DFT results

Within SCAN+rVV10, HfTi3O8 (C222) is found to have a theoretical lowest direct band-gap energy E_dir of 2.703 eV. CuNb (P4/mmm, no. 123) was studied in DFT-r2SCAN, where its ab-plane electron-phonon resistivity at 300 K equals 11.76 μΩ cm, its phonon-limited resistivity along the c axis at 300 K equals 24.03 μΩ cm, its electron-phonon interaction constant lambda equals 0.679 and its electronic MFP λ_e (T = 300 K) equals 4.706 nm. Within PBEsol+DMFT, FeMn₂Ti₃ (P4/mmm, no. 123) is found to have a largest long-lived d-shell local moment in the paramagnetic state of 0.412 μB, a largest instantaneous d-shell moment m_inst of 1.941 μB and a mass enhancement factor of 1.381. Within DFT-PBEsol, Ga₂NbTa₂ (P4/mbm, no. 127) (on the lattice of Ta2NbSi2) is found to have an average nearest-neighbour interatomic distance of 2.503 Å and an average nearest-neighbor distance at the 9-coordinate Ga site of 2.610 Å. Within GFN1-xTB (tight binding), Ge₂Si (Imm2, no. 44) (-1.5% uniaxial strain along [001]) is found to have a volume per atom of 23.4 Å³/atom. Within DFT-r2SCAN, Ga₄HgP₄Se (R3m, no. 160) (on the lattice of HgGa4As4Se) is found to have an average nearest-neighbour interatomic distance of 2.449 Å and an average nearest-neighbor distance at the 4-coordinate P site of 2.459 Å. Within DFT-r2SCAN, Y₂GeS (R3̄m, no. 166) is found to have a ΔE_f of -1.72 eV per atom. Within DFT (LDA), Pb₂YSbO₆ (C2/m, no. 12) (+4.5% shear strain between [001] and [010]) is found to have a strain energy per atom of 5.456 meV per atom and a shear stress of 2.819 GPa. LiHf2N3 (P-3m1) was studied in DFT-r2SCAN, where its ΔE_f equals -1.83 eV per atom. Within DFT-HSE06, zinc tantalate (C2/m, no. 12) (on the lattice of CdTa2O6) is found to have a theoretical band gap E_g of 5.48 eV. Experimentally, unstrained ZnTa2O6 (Pbcn) has a band gap of 4.36 eV. Within HISS, B2 PdCu (Pm-3m) is found to have a volume per atom of 13.5 Å³/atom. In the lab, it shows a volume of 13.34 Å³/atom (diffraction). potassium nitrate (R3m, no. 160) was studied in DFT-PBEsol, where its volume per atom equals 15.3 Å³/atom. Experiment gives it a volume of 15.04 Å³/atom (123 K, diffraction). Within DFT-PBEsol, Au₃NbTa (Cmcm, no. 63) is found to have a density of states within about 0.2 eV of the Fermi energy of 0.656 states/eV per atom. anosovite-type tantalum(V) nitride was studied in DFT-PBEsol, where its length of lattice vector a equals 3.878 Å, its lattice parameter b equals 10.21 Å, its c equals 10.24 Å, its theoretical density equals 10.04 g/cm^3 and its average nearest-neighbour interatomic distance equals 1.993 Å. Measurements on Ta3N5 (Cmcm) find a = 3.886, b = 10.212, c = 10.262 Å (diffraction, on the paper's own axes) and a density of 9.85 g/cm³. Within DFT-PBEsol, Zn₃MgS₂Se₂ (Amm2, no. 38) is found to have a minimum optical phonon frequency ω_min at the Γ point (imaginary modes negative) of 55.67 cm^-1, an average lattice thermal conductivity at 300 K of 11.14 W/m-K and a directionally averaged lattice thermal conductivity at 300 K without isotope scattering of 11.59 W/m-K. silver lanthanum molybdate (I4̄, no. 82) (at 10 GPa) was studied in DFT-PBEsol, where its minimum optical phonon frequency ω_min at the Γ point (imaginary modes negative) equals 68.99 cm^-1, its orientationally averaged electronic relative permittivity ε_r,∞ equals 5.819, its long-wavelength index of refraction (isotropic average) equals 2.412 and its birefringence (n_e − n_o) equals -0.065. AgHfSc₂ (P4/mmm, no. 123) was studied in DFT-HSE06 (remark: doubtful), where its density of states within about 0.2 eV of the Fermi energy equals 0.847 states/eV per atom and its Fermi-surface average of v_F equals 3.177 10⁵ m/s. CuLu₃O₆ (P1̄, no. 2) was studied in DFT-HSE06, where its volume per atom equals 12.3 Å³/atom. In₄P₂BiSb (P4̄m2, no. 115) was studied in PBEsol+D3, where its ΔE_f equals -0.03 eV per atom. TaNbAsP (Pmm2) (-1% biaxial strain in the (001) plane) was studied in SevenNet-l3i5 (machine-learned potential), where its volume per atom equals 16.9 Å³/atom. Within rVV10, CuHSe (P1̄, no. 2) is found to have a ΔE_f of -0.01 eV per atom. Zn₅CdS₄Se₂ (P3m1, no. 156) (+1.12% shear strain between [11-20] and [1-100]) was studied in Stillinger-Weber (force field), where its strain energy per atom equals 0.275 meV per atom and its shear stress equals 0.370 GPa. PdAlO2 (P63/mmc) was studied in SevenNet-l3i5 (machine-learned potential), where its G_VRH equals 66.20 GPa, its Hill-averaged Young's modulus equals 172.0 GPa, its elastic constant C11 equals 243.8 GPa, its elastic constant C12 equals 71.27 GPa, its elastic constant C13 equals 66.25 GPa and its elastic constant C33 equals 423.4 GPa. Zn₄Pt₃Rh (P4/mmm, no. 123) was studied in GAM, where its density of states within about 0.2 eV of the Fermi energy equals 0.224 states/eV per atom. NaLiBr2 (P4/mmm) was studied in DFT-PBEsol, where its transverse elastic wave velocity in the polycrystal equals 2.076 km s⁻¹ and its Debye temperature (elastic) equals 240.6 K. Cs3LiMoWO8 (P3m1) was studied in rSCAN, where its theoretical lowest direct band-gap energy E_dir equals 4.873 eV. Within DFT-r2SCAN, SrBa₃Si₂S₈ (C2, no. 5) is found to have a ΔE_f of -1.85 eV per atom. Al₂MgBa₂As₄ (C2/m, no. 12) was studied in DFT-r2SCAN, where its volume per atom equals 25.7 Å³/atom. tetragonal SRO (I4/mcm, no. 140) (+1% uniaxial strain along [001]) was studied in MACE-MPA-0 (machine-learned potential) (remark: without LO-TO splitting), where its maximum zone-center phonon frequency (no LO-TO splitting) equals 589 cm^-1. B₅N₂As₂Sb (R3m, no. 160) was studied in TASK, where its theoretical band gap E_g equals 0.00 eV. Within DFT-HSE06, Ba₄N₂HI (R3̄m, no. 166) (on the lattice of Ba4N2HBr) is found to have a theoretical band gap E_g of 1.88 eV. Within SG4, Zn₅S₂Se₂Te (R3m, no. 160) (+3% biaxial strain in the (10-10) plane, other dimensions held) is found to have a strain energy per atom of 16.81 meV per atom and a direction-averaged in-plane stress σ_ip (positive for tension) of 3.985 GPa.